crystal & symmetry & system & functional & remark & volume [Å³/atom] & experiment \\
\hline
Cu7O12Sr & No. 204 & - & r2SCAN & - & 9.6 & - \\
RuY & No. 221 & - & r²SCAN+D3(BJ)-ATM & - & 19.3 & - \\
Ca5CrSe6 & No. 12 & - & MACE-MPA-0 (machine-learned potential) & - & 25.5 & - \\
GeC (germanium carbide) & No. 156 & - & PET-OMat-S (machine-learned potential) & - & 12.2 & - \\
As4Co4SeTe3 & No. 146 & - & HSE06 & - & 17.1 & - \\
Al5Co2IrNiRu & No. 38 & - & r2SCAN & - & 12.3 & - \\
K2O6RuSc & No. 225 & - & LDA & - & 12.1 & - \\
VFe2Pd6 & Fmmm & - & PET-OMat-S (machine-learned potential) & - & 14.4 & - \\
ScTe (scandium monotelluride) & No. 194 & +1.5% biaxial strain parallel to (10-10) & HSE06 & - & 25.3 & unstrained ScTe (P63/mmc): volume 24.71 Å³/atom (293 K, diffraction) \\
D03 triiron aluminide & - & - & PET-OMat-S (machine-learned potential) & - & 11.7 & - \\
FeGa4Sc2Sn2 & No. 139 & - & LDA & - & 17.8 & - \\
Br2HK & No. 166 & - & PBEsol & - & 35.9 & - \\
CaFe2Si2 & No. 139 & -1% axial strain in the [001] direction & LDA & doubtful & 14.4 & - \\
Bi2CuK4Rb & No. 166 & - & PBEsol+D3 & - & 35.8 & - \\
Zn3Sb2 (trizinc diantimonide) & No. 164 & - & PET-OMAD-S (machine-learned potential) & - & 21.4 & - \\
Cu8Sn3 & C2/m & - & PBEsol & - & 14.2 & - \\
C20H14N4 & No. 2 & at 1.5 gigapascals & HSE06+D3 & - & 8.9 & C20H14N4 (P-1) at ambient pressure: volume 10.10 Å³/atom (150 K, diffraction) \\
C14 Laves phase Co2Ta & - & - & r2SCAN & - & 12.3 & Co2Ta (Fd-3m): volume 12.59 Å³/atom (diffraction) \\
Fe7InN2 & P4/mmm & - & SCAN & doubtful & 11.4 & - \\
FeMn3Pd4 & No. 123 & - & PET-OMat-S (machine-learned potential) & not the ground state & 14.8 & - \\
Al2Cu3Sr & No. 191 & - & r²SCAN+SOC & - & 17.1 & - \\
Ag3CuSe2 & No. 166 & - & r2SCAN & - & 27.9 & - \\
BaPb3S4 & No. 123 & - & MS0 & - & 28.3 & - \\
Al4Co3Cu & No. 10 & - & r2SCAN & - & 11.8 & - \\